Calculated properties

rVV10 predicts that Sn3SiC2 (P3m1) (at 2 GPa) has a relative change in volume ΔV/V<sub>0</sub> of -3.828 %. GGA-PBE gives half-Heusler HfNiSi a min. optical phonon freq. at Γ (imag. as negative) of 238.3 cm⁻¹. GGA-PBEsol predicts that wurtzite GaN (at a pressure of 16 GPa) (remark: without LO-TO splitting) has a highest phonon wavenumber at q = 0 (without LO–TO splitting) of 745 cm⁻¹. In the lab, GaN (P63mc) at ambient pressure shows a highest zone-centre phonon of 692 cm⁻¹ (300 K, inelastic x-ray scattering). GGA-PBEsol predicts that TiSi (Cmmm) has an electronic density of states near the Fermi level (within about 0.2 eV) of 0.566 states/eV per atom and a mean Fermi velocity ⟨v<sub>F</sub>⟩ of 4.447 10⁵ m/s. r²SCAN predicts that CsFeS2 (Immm) (+0.5% uniaxial strain along [010]) (remark: doubtful) has a conduction-band effective mass of 4.66 mₑ. PET-MAD-S 1.6 (machine-learned potential) predicts that WRu2 (Fd-3m) (remark: without LO-TO splitting) has a highest phonon wavenumber at q = 0 (without LO–TO splitting) of 330 cm⁻¹. PBE+D4 gives ordered In<sub>0.5</sub>Al<sub>0.5</sub>Sb (P-4m2) (+2.4% [001] uniaxial strain) a directionally averaged hole effective mass (harmonic mean) of 0.074 mₑ, an E(ε) − E(0) of 2.512 meV/atom and a σ (uniaxial, tension positive) of 1.083 GPa. DFT-LDA gives RbAsF<sub>6</sub> (R-3) a volume per atom of 13.3 Å3/atom. GGA-PBEsol gives In<sub>2</sub>AlAsSb<sub>2</sub> (P3m1) (+1.6% biaxial strain in (0001), no Poisson relaxation) a mean nearest-neighbor separation of 2.709 Å, a shortest bond length from As to its first coordination sphere of 2.664 Å and a maximum distance from As to its first-shell neighbors of 2.664 Å. PET-OMAD-S (machine-learned potential) gives Hf3TiAlSi3 (Pm) (remark: without LO-TO splitting) a highest phonon wavenumber at q = 0 (without LO–TO splitting) of 433 cm⁻¹. GGA-PBEsol predicts that intermetallic TaW<sub>2</sub>Mo (P2/m) has an electronic density of states near the Fermi level (within about 0.2 eV) of 0.378 states/eV per atom and a mean Fermi velocity ⟨v<sub>F</sub>⟩ of 7.588 10⁵ m/s. GGA-PBE gives ordered Ta<sub>0.4</sub>Nb<sub>0.6</sub>N (R-3m) a volume per atom of 10.8 Å3/atom. GGA-PBEsol predicts that InGa<sub>3</sub>Al<sub>2</sub>N<sub>6</sub> (indium gallium aluminum nitride) (Cm) ((001) biaxial strain, ε = -1%) has an E(ε) − E(0) of 3.053 meV/atom and an avg. in-plane stress (+ = tension) of -4.112 GPa. PBE+U predicts that VSeNbO6 (Ima2) has a volume per atom of 14.4 Å3/atom. GGA-PBE predicts that Ca<sub>2</sub>Zn<sub>3</sub>O<sub>5</sub> (calcium zinc oxide) (Immm) (remark: doubtful) has a directionally averaged hole effective mass (harmonic mean) of 1.362 mₑ. PBE+D3(BJ) gives Ga<sub>2</sub>AlSb<sub>3</sub> (gallium aluminum antimonide) (P3m1) a directionally averaged hole effective mass (harmonic mean) of 0.066 mₑ.